At the PBE level, CaOsO3 [I4/mcm] (+2.25% [110] uniaxial strain) shows an atomic volume of 12 Å^3/atom.
According to PBEsol, MgCu2Se2 [P-4m2] has an atomic volume of 19 Å^3/atom.
At the PET-MAD-S 1.6+D3(BJ) (machine-learned potential) level, NaLuS2 [R-3m] (+4.5% [1-100] uniaxial strain, lateral dimensions fixed) shows a strain energy of 15.46 meV/atom and an applied uniaxial stress (σ > 0 for tension) of 5.054 GPa.
According to rev-vdW-DF2, CdGe2Br6 [P-3m1] has an atomic volume of 29 Å^3/atom.
At the SevenNet-0 (machine-learned potential) level, AlTaO4 [C2/c] (+2.25% biaxial strain in the (001) plane, other dimensions held) shows a strain energy of 12.19 meV/atom and an average in-plane stress (tensile positive) of 8.261 GPa.
At the PBE+D3(BJ) level, Nb2O5 [P2_1/m] (-2.4% [100] uniaxial strain) (remark: doubtful) shows an electron band mass of 1.06 m_e. Experiment gives Nb2O5 (α) an electron mass of 4 m_e (oxygen-deficient, n-type, Seebeck effect).
At the PBE level, V3Mn3C [Fd-3m] shows a highest spin magnetic moment among all atomic sites of 1.120 μ_B.
At the HSE06 level, cubic SrTiO3 (-2% [110] uniaxial strain) shows a calculated E_g^dir of 3.609 eV. Experimentally, unstrained SrTiO3 (Pm-3m) has a smallest direct gap of 3.74 eV (photoelectrolysis quantum efficiency).
At the PBEsol level, VNbO4 [Cmmm] shows a DOS(E_F) of 0.543 states/eV per atom, a spin polarisation of the electronic states near the Fermi level of 82.33 % and a highest spin magnetic moment among all atomic sites of 1.482 μ_B.
According to PBEsol, SnC3O8 [C2] has a ρ_calc of 4.146 g/cm³, an average distance from each atom to its closest neighbor of 1.426 angstrom, an a of 5.861 angstrom, a length of lattice vector b of 5.920 angstrom, a cell parameter along the c axis of 6.527 angstrom and a lattice angle β of the conventional cell of 90.24 degrees.
At the rSCAN level, YBi2FeO6 [R3] shows a total magnetic moment per atom of 0.5 μ_B/atom.
According to PBEsol, CoF2 [P4_2/mnm] ((001) plane strained biaxially by -0.8%) (remark: doubtful: the gap is so narrow that the bands may be crossed or inverted) has a calculated energy gap of 0.0 eV.
According to r2SCAN, CrSi [P2_13] (+1.5% [111] uniaxial strain) has a calculated energy gap of 0.0 eV. When unstrained CrSi (P213) is measured, the band gap is 0 eV (metallic, no gap).
According to PBE, BeCd2ZnSe4 [Pm] (+1.5% biaxial strain in the (100) plane) has an electron band mass of 0.11 m_e.
According to PBEsol, InGa5N6 [Cm] (+3% [001] uniaxial strain) has an electron band mass of 0.12 m_e.
According to PBEsol, Y2MoN2O2 [P-6m2] (remark: doubtful) has a spin polarisation of the electronic states near the Fermi level of -2.07 %.
According to HSE06@PBE, HfSiGe2O8 [P-1] has a calculated E_g^dir of 3.887 eV.
According to PBEsol, YScAlN3 [Imm2] ((010) plane strained biaxially by -3%) has an atomic volume of 11 Å^3/atom.
According to PBEsol, Fe5Pt3Ni2 [P4/mmm] (+1.5% [100] uniaxial strain, lateral dimensions fixed) has an average distance from each atom to its closest neighbor of 2.556 angstrom, a shortest Ni–neighbor distance in the first coordination shell of 2.504 angstrom and a longest center-to-vertex distance in the Ni coordination polyhedron of 2.671 angstrom.
At the PET-OMat-S+D3(BJ) (machine-learned potential) level, CaH2O2 [P-3m1] ((0001) plane strained biaxially by +1.5%) shows a strain energy of 1.917 meV/atom and an average in-plane stress (tensile positive) of 1.927 GPa.
At the PBE+D3(BJ) level, WSeTe [P-6m2] ((0001) plane strained biaxially by +1%) shows an atomic volume of 22 Å^3/atom.
According to PBE, baddeleyite-type NbNO [P2_1/c] ((001) plane strained biaxially by -1.5%) has a calculated E_g^dir of 1.791 eV. In experiments on NbNO (P21/c), the band gap is 2.1 eV (film).
According to SevenNet-l3i5 (machine-learned potential), LiCaCuAl [F-43m] has a modulus of rigidity (Hill average) of 16.98 GPa, an E_VRH of 45.63 GPa, a C11 of 61.69 GPa, a C12 of 42.22 GPa, a C44 of 24.63 GPa and a Hill-averaged Poisson ratio of 0.344.
At the PBE level, a two-dimensional structure of WS2 (strained +2% along both in-plane axes) shows an electron work function of 5.7 eV.
According to Stillinger-Weber (force field), Hg5Zn3SSe7 [R3m] has a bulk modulus B_0 of 59 GPa.
According to PBEsol, a two-dimensional structure of LuNbSe4 (in-plane uniaxial ε = +0.75%, ⊥ shortest lattice translation) has an electron work function of 5.7 eV.
According to PET-OMat-S (machine-learned potential), CuAlAsCl [R3m] ((0001) plane strained biaxially by +2.4%) has an atomic volume of 23 Å^3/atom.
According to PET-MAD-S 1.6 (machine-learned potential), CsRbFCl [P4/mmm] (remark: without LO-TO splitting) has a maximum zone-center phonon frequency (no LO-TO splitting) of 174 cm-1.
According to PBEsol, Co3Pd3Sb2 [P4mm] has a ΔH_f of -0.1 eV/atom.
At the PBEsol level, PdNiSi2 [Pmn21] (-1.2% uniaxial strain along [010]) shows a density of states within about 0.2 eV of the Fermi energy of 0.246 states/eV per atom, a strain energy of 1.204 meV/atom and an applied uniaxial stress (σ > 0 for tension) of -2.424 GPa.
At the PBE level, a two-dimensional structure of VSe2 shows a total magnetic moment per atom of 0.3 μ_B/atom.
According to r2SCAN, ordered Sn0.4Si0.6O2 [C2] has an average Sn-site bond length (4 nearest neighbors) of 1.929 angstrom.